tetragonal CoIrSc2 in P4/mmm
functional: PBEsol
volume per atom: 15.5 Å^3/atom

rhombohedral NbTa2B6 in R-3m
functional: LAK
remark: doubtful: it includes the strain energy of another functional's geometry
formation energy from the elements: -0.67 eV/atom

trigonal diniobium carbide (Nb2C) in P-3m1, +2.25% biaxial strain in the (10-10) plane, other dimensions held
functional: LAK
DOS near EF (about ±0.2 eV): 0.277 states/eV per atom
mean Fermi speed: 3.779 10⁵ m/s

chlorothiazide (C7H6ClN3O4S2) in P1
functional: rVV10
remark: doubtful: the cell isn't fully relaxed
volume per atom: 11.3 Å^3/atom
measured: volume = 11.34 Å³/atom (130 K, diffraction)

tetragonal Sn5Co4Fe in P4/mmm
functional: r2SCAN
remark: doubtful: it includes the strain energy of another functional's geometry
formation energy from the elements: 0.31 eV/atom

tetragonal In4YLa3 in P4/mmm, +1.5% uniaxial strain along [100]
functional: r2SCAN
volume per atom: 29.9 Å^3/atom

Zr2CdAl in P4/mmm
functional: SOGGA
DOS near EF (about ±0.2 eV): 0.697 states/eV per atom
mean Fermi speed: 3.768 10⁵ m/s
Hill-averaged shear modulus GH: 46.41 GPa
aggregate Young's modulus Y (VRH): 121.2 GPa
C11: 141.4 GPa
C12: 89.14 GPa

FePtSe4 in P21/c
functional: HSE06
remark: doubtful: it relaxed to a cell whose proportions differ from the given one's by over 8%
volume per atom: 18.3 Å^3/atom

NiAs-type magnesium sulfide
functional: LDA
calculated minimum direct band gap: 3.354 eV

LiNbO3-type zinc metastannate
functional: vdW-DF
formation energy from the elements: -1.74 eV/atom

trigonal Sb3Ga3N5As in P3m1, at 2 GPa
functional: SCAN+rVV10
DOS near EF (about ±0.4 eV): 0.215 states/eV per atom

cubic InAgLi2 in F-43m
functional: LDA
volume per atom: 16.3 Å^3/atom
measured: volume = 17.74 Å³/atom (diffraction)

PbCd2S3 in P3m1
functional: MS0
calculated electronic band gap: 1.82 eV

monoclinic C5FeO5 in C2/c, at 6 GPa
functional: DD-r²SCANH
calculated minimum direct band gap: 6.114 eV

trigonal Sn6SSe4Te in P3m1, on the lattice of Ge6SSe4Te
functional: r2SCAN
mean nearest-neighbor separation: 2.870 Å
mean radius of the first coordination shell around the tin site: 2.878 Å

monoclinic C4Br6 in C2/m
functional: LDA
remark: doubtful
CBM effective mass: 1.70 m₀

CsCdCoH6 in P312
functional: PBEsol
CBM effective mass: 0.95 m₀

monoclinic C10H24N2O4 in C2/m
functional: rVV10
a: 11.21 Å
b lattice parameter: 7.689 Å
lattice parameter c: 8.619 Å
ρ: 1.157 g/cm^3
mean nearest-neighbor separation: 1.135 Å
lattice angle β of the conventional cell: 114.1 deg

hexagonal La5As3 in P63/mcm
functional: LDA
remark: doubtful: it includes the strain energy of another functional's geometry
formation energy from the elements: -1.15 eV/atom

NbSi in Cmmm
functional: PBEsol
DOS near EF (about ±0.2 eV): 0.518 states/eV per atom
mean Fermi speed: 7.218 10⁵ m/s

Mn3IrRhSe8 in Cm, at 2 GPa
functional: LDA
remark: not the ground state
net magnetic moment μ: 0.63 μ_B/atom

cubic tellurium hexafluoride (TeF6) in Im-3m, at 6 GPa
functional: HSE06+D3
wavenumber of the lowest-lying optical phonon at the Brillouin zone centre (negative if imaginary): -109.2 cm⁻¹

rhombohedral ordered In0.5Ga0.5As0.25Sb0.75 in R-3m, on the lattice of In2Ga2PSb3
functional: PBEsol
K0: 71 GPa

triclinic C14H12N2O4 in P-1, -1.6% biaxial strain in the (001) plane
functional: r²SCAN+D3(BJ)
E_strain: 0.214 meV/atom
average of the two in-plane principal stresses (tension taken as positive): -0.223 GPa